Formula	Space group	Case	observed	Method	Remark	Result
ZnSnO2	P4mm	P = 2 GPa	-	PBE+D3(BJ)	-	electron effective mass m* 0.46 m₀
ReMo3S4Se4	P-6m2	-	-	PBE+D3(BJ)	-	net spin moment 0.04 μB per atom
Ag3Zn	Cmmm	-	-	PBE	-	density 9.430 g/cc; average nearest-neighbor distance 2.882 Å; a 5.764 Å; unit-cell parameter b 8.093 Å; c 2.937 Å; mean bond length between the Zn site and its 12 nearest neighbours 2.893 Å
Al6CuPt2	P-3m1	-	-	r2SCAN	-	electronic density of states near the Fermi level (within about 0.2 eV) 0.328 states/eV per atom
ordered Ge1.5Si1.5N4	Pm	-	-	PBEsol	-	shortest bond length from N to its first coordination sphere 1.731 Å; distance from N to its farthest first-shell neighbor 1.869 Å
ordered ZnSe0.75Te0.25	Cm	-	-	PBEsol	-	electron effective mass m* 0.09 m₀
ordered W0.8Mo0.2N	P-6m2	under biaxial strain of +2% in the (0001) plane	-	PBE	-	electronic density of states near the Fermi level (within about 0.2 eV) 0.563 states/eV per atom; total energy per atom referenced to zero strain 16.53 meV per atom; mean in-plane stress (negative in compression) 12.29 GPa
ordered GeS0.5Se0.5	-	nanosheet	-	PBEsol	without LO-TO splitting	maximum zone-center phonon frequency (no LO-TO splitting) 312 cm^-1
PdNi3GeSi	Pmma	at 4.5 GPa	-	revPBE	-	calculated bandgap energy 0.00 eV
Nb2TaK3O9	Cm	(001) biaxial strain, ε∥ = +3%, ε⊥ = 0	-	PBEsol	-	electron effective mass m* 0.59 m₀
scheelite-type NaO4I	-	under biaxial strain of -3% in the (001) plane	-	PBE	-	lattice strain perpendicular to the (001) planes 3.141 %
InCu7O4	C2/m	-	-	MACE-MPA-0 (machine-learned potential)	-	V/N 14.4 Å3/atom
paraelectric NbLiO3	-	under biaxial strain of -1.5% in the (0001) plane	-	PET-OMat-S (machine-learned potential)	-	total energy per atom referenced to zero strain 4.047 meV per atom; mean in-plane stress (negative in compression) -4.014 GPa
GeSi5C6	P3m1	P = 4 GPa	-	HSE06@PBE	-	calculated bandgap energy 2.67 eV
NiAgRbF5	Imma	-	-	r2SCAN	-	net spin moment 0.12 μB per atom
MnInO3	P63/mmc	-	-	PW91	-	net spin moment 0.80 μB per atom
TiTaAl2	Cmmm	-	-	MACE-MPA-0 (machine-learned potential)	-	ΔHf -0.33 eV/atom
IrSi	P213	-	-	PBE	-	VRH shear modulus G 84.51 GPa; polycrystalline Young's modulus (Hill) 227.6 GPa; c11 353.9 GPa; c12 193.7 GPa; c44 87.57 GPa
NiPd	Imma	-	-	LDA	doubtful: it includes the strain energy of another functional's geometry	configurational energy (R-3m ordering taken as zero) -10.73 meV per atom
InKTe2	I4/mcm	-	volume = 33.53 Å³/atom (diffraction)	PET-OMat-S (machine-learned potential)	-	V/N 36.5 Å3/atom
SnMn3	P63/mmc	-	ordered moment = 3 μB (for Mn, by neutron diffraction)	LDA	-	electronic density of states near the Fermi level (within about 0.2 eV) 1.269 states/eV per atom; spin polarization near the Fermi level 50.38 %; maximum spin magnetic moment on a single atom 1.438 Bohr magnetons
Mn2PCl	Cm	-	-	PBE	doubtful: it includes the strain energy of another functional's geometry	ΔHf -0.07 eV/atom
SiS2-type BeCl2	-	under biaxial strain of +3.6% in the (001) plane	-	r²SCAN+D3(BJ)	-	distance from Cl to its farthest first-shell neighbor 2.027 Å; lattice strain perpendicular to the (001) planes -0.297 %
GeSnSSe	R3m	-	-	r2SCAN	-	V/N 24.5 Å3/atom
PbSrSn2Se6	Imm2	-	-	LAK	doubtful: it includes the strain energy of another functional's geometry	ΔHf -0.63 eV/atom
ZnCd2Te3	I-4m2	P = 4 GPa	-	Stillinger-Weber (force field)	-	V/N 29.7 Å3/atom
BiSbSe2Te	P2/m	-	-	PBE+D3(BJ)	-	V/N 28.9 Å3/atom
WNb3C2	Cm	-	-	PET-OMat-S (machine-learned potential)	-	V/N 13.8 Å3/atom
ordered Sn0.25Ge0.75	P-4m2	-	-	GFN1-xTB (tight binding)	-	V/N 26.1 Å3/atom
NiCo2Cu	Pmm2	-	-	vdW-DF-C09	-	V/N 10.7 Å3/atom
CuNaClBr	R3m	-	-	PBE	-	a 4.051 Å; c 19.09 Å
PbZnNiFe	P4mm	-	-	PBEsol	-	electronic density of states near the Fermi level (within about 0.2 eV) 0.850 states/eV per atom; mean Fermi velocity ⟨vF⟩ 2.368 10⁵ m/s; spin polarization near the Fermi level -59.80 %; maximum spin magnetic moment on a single atom 2.594 Bohr magnetons